Computed values

According to PBE+U, BaMn2Sb2 (I4/mmm) has an average volume per atom of 29.9 Å^3/atom.
According to DFT (r2SCAN), hexagonal ReB2 (P63/mmc) has an energy of cohesion of 7.10 eV per atom.
At the revPBE level, CrP₄ (C2/c) (remark: in its own antiferromagnetic order) shows a net spin moment of 0.00 μ_B/atom.
As measured, MgNaF3 (Pnma) has a bulk modulus of 75.7 GPa (perovskite, 298 K, adiabatic, Voigt-Reuss-Hill average). According to vdW-DF2, perovskite MgNaF₃ (Pnma) has a bulk modulus K of 72 GPa.
Measurements on Nb4AlC3 (P63/mmc) find a = 3.12, c = 24.12 Å (MAX phase). According to DFT (PBEsol), Nb4AlC3 (P63/mmc) has a lattice constant a of 3.121 Å and a unit-cell parameter c of 24.132 Å.
According to vdW-DF2, perovskite NiKF₃ has an enthalpy of formation of -2.55 eV per atom.
At the B3LYP level, Li₂Mo₂O₁₁Se₂ (Pmn2₁) shows an average volume per atom of 13.6 Å^3/atom.
Experiment gives Nb3Se5Cl7 (P21/m) a volume of 24.81 Å³/atom (diffraction). At the r2SCAN+D4 level, Nb₃Se₅Cl₇ (P2₁/m) shows an average volume per atom of 25.5 Å^3/atom.
When ZnSb (Pbca) is measured, the bulk modulus is 54.8 GPa (roughly, at 300 K, from ultrasonic elastic constants). According to DFT (LDA), orthorhombic ZnSb (Pbca) has a bulk modulus K of 62 GPa.
Experiment gives Rh3Th7 (P63mc) a = 10.028, c = 6.293 Å (diffraction). At the DFT (LDA) level, Rh₃Th₇ (P6₃mc) shows a lattice constant a of 9.807 Å and a unit-cell parameter c of 6.139 Å.
Experimentally, Bi4Pb7Se13 (C2/m) has a = 13.991, b = 4.262, c = 23.432 Å (300 K, on the paper's own axes). At the HSE06+D3 level, Bi₄Pb₇Se₁₃ (C2/m) shows a lattice constant a of 13.880 Å, a b lattice parameter of 4.172 Å, a unit-cell parameter c of 23.245 Å and a beta of 96.80 degrees.
At the AM05 level, half-Heusler SnIrMn shows an enthalpy of formation of -0.02 eV per atom.